Calculated properties

Within PBE, NbTiN$_2$ (Imma) is found to have a volume of 10.4 A^3/atom.
Within PBE, ZnTe (P6422) is found to have a volume of 26.7 A^3/atom. When ZnTe (F-43m) is measured, the volume is 28.08 Å³/atom (diffraction).
Within r2SCAN, Na3Hg (Fm-3m) is found to have a volume of 27.9 A^3/atom.
GeSi2O6 (C222) (-0.75% uniaxial strain along [001]) was studied in rigid-ion Morse (force field), where its volume equals 14.9 A^3/atom.
Within PBEsol, CoCuAl2 (P2/m) is found to have a volume of 12.5 A^3/atom.
AlIn$_3$Sb$_3$As (Pmmm) (+0.8% uniaxial strain along [100]) was studied in SevenNet-0 (machine-learned potential), where its volume equals 26.6 A^3/atom.
Within PBEsol, MnAlSn (P4/nmm) is found to have a volume of 16.8 A^3/atom.
CaMgH4 (P21/m) (-2.25% biaxial strain in the (010) plane) was studied in PBE, where its volume equals 10.4 A^3/atom.
Within PBEsol, GaInSc$_2$S$_6$ (P-6m2) is found to have a volume of 21.6 A^3/atom.
Bi$_4$Ga$_4$CdCu (C222) (at 4.5 GPa) was studied in BLYP, where its volume equals 26.4 A^3/atom.
Within optB86b-vdW, zinc-blende SiGe (F-43m) is found to have a volume of 21.9 A^3/atom.
Within PBEsol, Si$_5$CGe$_4$ (R3m) (-1% uniaxial strain along [0001]) is found to have a volume of 18.9 A^3/atom.
cubic perovskite SnSrO$_3$ (+2% uniaxial strain along [111]) was studied in PBE, where its volume equals 14.0 A^3/atom. In the lab, unstrained SnSrO3 (Pnma) shows a volume of 13.13 Å³/atom (diffraction).
In$_3$P$_2$Sb (Imm2) was studied in BLYP, where its volume equals 31.6 A^3/atom.
Ni$_2$Fe (I4/mmm) was studied in MEAM (force field), where its volume equals 11.3 A^3/atom.
Within RPBE, B2 TiRu is found to have a volume of 15.0 A^3/atom. Measurements on TiRu (Pm-3m) find a volume of 14.47 Å³/atom (diffraction).
Within r2SCAN, RuCo2PdSi8 (Pmmm) (at 16 GPa) is found to have a volume of 12.8 A^3/atom.
IrRu$_2$TiO$_8$ (P2/m) (-0.8% uniaxial strain along [100]) was studied in PBE, where its volume equals 10.8 A^3/atom.
ZrHfCN (P3m1) (-1.2% uniaxial strain along [1-100]) was studied in r2SCAN, where its volume equals 12.2 A^3/atom.
Within CHGNet 0.3.0 (machine-learned potential), Na$_6$GeS (P-6m2) is found to have a volume of 24.9 A^3/atom.
Within PBE+U, Li8TiO6 (R-3) is found to have a volume of 8.7 A^3/atom.
Sn$_5$S$_2$Se$_3$ (C2/m) was studied in PBEsol, where its volume equals 25.2 A^3/atom.
Within PET-MAD-S 1.6+D3(BJ) (machine-learned potential), sphalerite-type CdTe (+2% biaxial strain in the (111) plane) is found to have a volume of 35.3 A^3/atom. As measured, unstrained CdTe (F-43m) has a volume of 34.01 Å³/atom (diffraction).
Within Stillinger-Weber (force field), Cd4Zn2Se3Te3 (Cm) (-2.4% uniaxial strain along [010]) is found to have a volume of 28.6 A^3/atom.